compound & symmetry & observed & theory & remark & volume [Å³ per atom] \\
\hline
LaRhGe$_{3}$ & I4mm, no. 107 & - & PBEsol & - & 19.4 \\
CuAg3Br4 & P-43m & - & PBE & - & 29.2 \\
In3Ga2P2As3 & R3m & - & PBEsol & - & 24.9 \\
InGa3NAs3 & Pmm2 & - & PET-OMAD-S (machine-learned potential) & - & 20.6 \\
ordered Hf$_{0.25}$Zr$_{0.25}$Ti$_{0.5}$O$_{2}$ & Pmmm, no. 47 & - & PBE & - & 11.9 \\
Li2MgSnGe2 & R3m & - & PET-MAD-S 1.6 (machine-learned potential) & - & 21.1 \\
TaVO$_{5}$ & Pmn2$_{1}$, no. 31 & TaVO5 (Pnma): volume 16.19 Å³/atom (diffraction) & PBE & - & 13.3 \\
Heusler TiFe$_{2}$Sn & - & volume 14.01 Å³/atom (diffraction) & MACE-MPA-0 (machine-learned potential) & - & 13.8 \\
SiPBr & C2, no. 5 & - & LDA & doubtful: it relaxed to a cell whose proportions differ from the given one's by over 8% & 24.2 \\
InGaZnO4 & R3m & - & MACE-MPA-0 (machine-learned potential) & - & 12.2 \\
WSO2 & P4/mmm & - & r2SCAN & - & 17.0 \\
CoPt$_{2}$Ni & Pmmm, no. 47 & - & PBEsol & - & 12.9 \\
Fe$_{2}$PtPd & Pmmm, no. 47 & - & EAM (force field) & - & 13.0 \\
Hf$_{2}$Au$_{3}$In$_{3}$ & P-4m2, no. 115 & - & PBE & - & 20.3 \\
Be3ZnS2Te2 & R3m & - & PBE & - & 20.0 \\
zinc-blende SiGe & F-43m & - & GFN1-xTB (tight binding) & - & 23.1 \\